Calculated properties

* AlIn<sub>6</sub>N<sub>3</sub>As<sub>4</sub> in R3m: GGA-PBEsol a-axis length 3.527 Å, cell length c 67.69 Å, density 7.224 g/cm^3, mean NN distance 2.536 Å
* Ni2In3 in P-3m1, -1.5% uniaxial strain along [11-20]: r²SCAN a-axis length 4.383 Å, cell length c 5.330 Å, density 8.743 g/cm^3, mean NN distance 2.629 Å, smallest first-neighbour distance of nickel 2.622 Å, maximum distance from Ni to its first-shell neighbors 2.982 Å; vs lab value: unstrained Ni2In3 (δ', D5_13, P-3m1): a = 4.387, c = 5.295 Å
* GaHgGd in P6<sub>3</sub>/mmc, +2% [1-100] uniaxial strain: GGA-PBEsol a-axis length 4.678 Å, cell length c 7.070 Å, density 10.73 g/cm^3, mean NN distance 2.848 Å, smallest first-neighbour distance of gallium 2.673 Å, maximum distance from Ga to its first-shell neighbors 2.708 Å
* CuSr<sub>2</sub>F<sub>6</sub> in Cmce: GGA-PBEsol a-axis length 16.35 Å, b-axis length 5.712 Å, cell length c 5.708 Å, density 4.395 g/cm^3, mean NN distance 2.148 Å; vs lab value: a = 16.446, b = 5.708, c = 5.708 Å (diffraction, on the paper's own axes); CuSr2F6 (P-4b2): density 4.29 g/cm³ (powder, direct density measurement)
* C<sub>20</sub>H<sub>20</sub>F<sub>6</sub>O<sub>4</sub>PS<sub>12</sub> in P-1, 3 GPa: r²SCAN+D3(BJ) a-axis length 5.276 Å, b-axis length 8.279 Å, cell length c 15.73 Å, density 2.209 g/cm^3, mean NN distance 1.322 Å, smallest first-neighbour distance of phosphorus 1.612 Å; vs lab value: C20H20F6O4PS12 (P-1): a = 5.781, b = 9.22, c = 15.784 Å (single crystal, 293 K, single-crystal X-ray diffraction, on the paper's own axes)
* MoTa<sub>2</sub>W<sub>6</sub>Nb<sub>3</sub> in Immm, 3 GPa: r²SCAN a-axis length 4.527 Å, b-axis length 9.058 Å, cell length c 9.594 Å, density 15.53 g/cm^3, mean NN distance 2.759 Å, smallest first-neighbour distance of niobium 2.751 Å
* Co2FeSi in Fm-3m, -1.5% uniaxial strain along [111]: GGA-PBEsol a-axis length 5.531 Å, density 7.925 g/cm^3, mean NN distance 2.363 Å, smallest first-neighbour distance of iron 2.368 Å, maximum distance from Fe to its first-shell neighbors 2.404 Å, strain averaged over the two transverse directions 0.365 %; vs lab value: unstrained Co2FeSi (Heusler, Fm-3m): a = 5.64 Å
* Sn<sub>3</sub>NiEu in I4mm, biaxially strained by -1.6% in the (001) plane: GGA-PBEsol a-axis length 4.595 Å, cell length c 10.78 Å, density 8.267 g/cm^3, mean NN distance 2.632 Å, smallest first-neighbour distance of tin 2.426 Å, maximum distance from Sn to its first-shell neighbors 2.497 Å
* SnReS4 in C2/m: r²SCAN+rVV10 a-axis length 12.94 Å, b-axis length 3.577 Å, cell length c 6.328 Å, density 5.616 g/cm^3, mean NN distance 2.446 Å, ∠(a, c) of the conventional cell 119.0 °
* FeNiF6 in R-3: r²SCAN a-axis length 4.949 Å, cell length c 13.14 Å, density 4.085 g/cm^3, mean NN distance 1.888 Å, smallest first-neighbour distance of nickel 1.900 Å, maximum distance from Ni to its first-shell neighbors 1.900 Å
* SnCdSSe in P2/m, -2.4% biaxial strain in the (001) plane: r²SCAN a-axis length 6.838 Å, b-axis length 3.995 Å, cell length c 7.219 Å, density 6.087 g/cm^3, mean NN distance 2.817 Å, smallest first-neighbour distance of cadmium 2.777 Å
* ZnSc<sub>6</sub>S<sub>2</sub> in P-62m, P-62m configuration, 0% heteroatomic pairs: r²SCAN a-axis length 7.319 Å, cell length c 3.709 Å, density 3.853 g/cm^3, mean NN distance 2.767 Å
* Yb<sub>2</sub>O<sub>2</sub>S (ytterbium oxysulfide) in P-3m1, 3 GPa: HSE06 a-axis length 3.668 Å, cell length c 6.414 Å, density 9.114 g/cm^3, mean NN distance 2.310 Å; vs lab value: Yb2O2S (P-3m1) at ambient pressure: a = 3.722 Å (powder XRD), density 8.69 g/cm³ (X-ray)
* ordered chalcopyrite zinc tin phosphide, biaxially strained by +1% in the (001) plane: HSE06 a-axis length 5.722 Å, cell length c 11.23 Å, density 4.444 g/cm^3, mean NN distance 2.436 Å, smallest first-neighbour distance of tin 2.518 Å, maximum distance from Sn to its first-shell neighbors 2.518 Å; vs lab value: unstrained ZnSnP2 (chalcopyrite, I-42d): a = 5.65, c = 11.3 Å (298 K), density 4.527 g/cm³ (X-ray)
* hexagonal Al<sub>4</sub>SiC<sub>4</sub>, -1% [0001] uniaxial strain: HSE06 a-axis length 3.273 Å, cell length c 21.46 Å, density 3.071 g/cm^3, mean NN distance 1.925 Å, smallest first-neighbour distance of aluminum 1.894 Å, maximum distance from Al to its first-shell neighbors 2.144 Å; vs lab value: unstrained Al4SiC4 (hexagonal, P63mc): density 3.03 g/cm³; unstrained Al4SiC4 (8H, P63mc): a = 3.277, c = 21.676 Å (X-ray diffraction)
* hexagonal delafossite CuScO<sub>2</sub>: GGA-PBEsol a-axis length 3.200 Å, cell length c 11.30 Å, density 4.656 g/cm^3, mean NN distance 1.888 Å; vs lab value: a = 3.218, c = 11.405 Å (250 K, diffraction)
* ZnBeTe<sub>2</sub> in P-4m2, biaxially strained by +0.75% in the (001) plane: GGA-PBEsol a-axis length 4.150 Å, cell length c 5.836 Å, density 5.446 g/cm^3, mean NN distance 2.503 Å, smallest first-neighbour distance of beryllium 2.468 Å, maximum distance from Be to its first-shell neighbors 2.468 Å
* CuGaSi2O6 in R3, -2% biaxial strain in the (0001) plane: HSE06 a-axis length 4.650 Å, cell length c 13.84 Å, density 5.486 g/cm^3, mean NN distance 1.787 Å, smallest first-neighbour distance of gallium 1.930 Å, maximum distance from Ga to its first-shell neighbors 2.126 Å
* Ni<sub>4</sub>PdCo<sub>2</sub>Pt in Pmmm, -1% [100] uniaxial strain: GGA-PBEsol a-axis length 3.551 Å, b-axis length 3.624 Å, cell length c 7.203 Å, density 11.72 g/cm^3, mean NN distance 2.527 Å, smallest first-neighbour distance of nickel 2.524 Å
* Ce<sub>2</sub>GeCl<sub>2</sub> in P-3m1, 8 GPa: rev-vdW-DF2 a-axis length 4.188 Å, cell length c 7.760 Å, density 5.971 g/cm^3, mean NN distance 2.798 Å, smallest first-neighbour distance of germanium 2.899 Å, maximum distance from Ge to its first-shell neighbors 2.899 Å
* CaYSeS in R3m: r²SCAN a-axis length 4.015 Å, cell length c 20.04 Å, density 4.274 g/cm^3, mean NN distance 2.823 Å
* TiMoCo6 in P-6m2: r²SCAN a-axis length 5.038 Å, cell length c 4.055 Å, density 9.265 g/cm^3, mean NN distance 2.442 Å, smallest first-neighbour distance of molybdenum 2.520 Å, maximum distance from Mo to its first-shell neighbors 2.525 Å
* ordered Al<sub>0.5</sub>Ga<sub>1.5</sub>O<sub>3</sub> in R3, biaxially strained by +1% in the (0001) plane: r²SCAN a-axis length 4.987 Å, cell length c 13.26 Å, density 5.793 g/cm^3, mean NN distance 1.917 Å, smallest first-neighbour distance of aluminum 1.887 Å, maximum distance from Al to its first-shell neighbors 1.974 Å
* ordered Ge<sub>6.5</sub>Si<sub>0.5</sub>C in Cm: r²SCAN a-axis length 25.72 Å, b-axis length 3.812 Å, cell length c 6.594 Å, density 5.287 g/cm^3, mean NN distance 2.239 Å, ∠(a, c) of the conventional cell 104.5 °
* Cd<sub>7</sub>S<sub>5</sub>SeTe in R3m, 6 GPa: r²SCAN a-axis length 3.849 Å, cell length c 66.58 Å, density 6.726 g/cm^3, mean NN distance 2.703 Å, smallest first-neighbour distance of cadmium 2.672 Å, maximum distance from Cd to its first-shell neighbors 2.926 Å
* Al<sub>4</sub>Ni<sub>5</sub>W in P4/mmm, biaxially strained by -1.5% in the (001) plane: r²SCAN a-axis length 2.755 Å, cell length c 15.61 Å, density 8.203 g/cm^3, mean NN distance 2.479 Å, smallest first-neighbour distance of tungsten 2.634 Å, maximum distance from W to its first-shell neighbors 2.755 Å
* GaNi<sub>2</sub>S<sub>3</sub> in Cm: r²SCAN a-axis length 6.214 Å, b-axis length 10.73 Å, cell length c 6.155 Å, density 4.778 g/cm^3, mean NN distance 2.178 Å, ∠(a, c) of the conventional cell 106.3 °
* TiSiC<sub>2</sub> in R3m, R3m configuration, 50% heteroatomic pairs: r²SCAN a-axis length 3.184 Å, cell length c 32.06 Å, density 3.540 g/cm^3, mean NN distance 1.930 Å
* 4H-gallium selenide, +2.4% [1-100] uniaxial strain: HSE06+D3 a-axis length 3.823 Å, cell length c 32.52 Å, density 4.870 g/cm^3, mean NN distance 2.456 Å, smallest first-neighbour distance of selenium 2.461 Å, maximum distance from Se to its first-shell neighbors 2.481 Å; vs lab value: unstrained GaSe (4-layer polytype, P63mc): a = 3.755, c = 31.99 Å (crystal structure determination); unstrained GaSe (hexagonal, layered): density 5.03 g/cm³
* Ca4Bi4O8IBr3 in Cm, -0.5% biaxial strain in the (010) plane: r²SCAN a-axis length 11.32 Å, b-axis length 11.25 Å, cell length c 6.947 Å, density 6.106 g/cm^3, mean NN distance 2.480 Å, smallest first-neighbour distance of calcium 2.318 Å
* Sc5Sb in Cmmm, at 0.5 GPa: r²SCAN a-axis length 4.439 Å, b-axis length 14.09 Å, cell length c 4.478 Å, density 4.110 g/cm^3, mean NN distance 3.144 Å, smallest first-neighbour distance of antimony 3.153 Å
* t-selenium, +1.5% [11-20] uniaxial strain: r²SCAN+D3(BJ) (remark: doubtful) a-axis length 4.311 Å; vs lab value: unstrained Se (gray (hexagonal), P3121): a = 4.36, c = 4.95 Å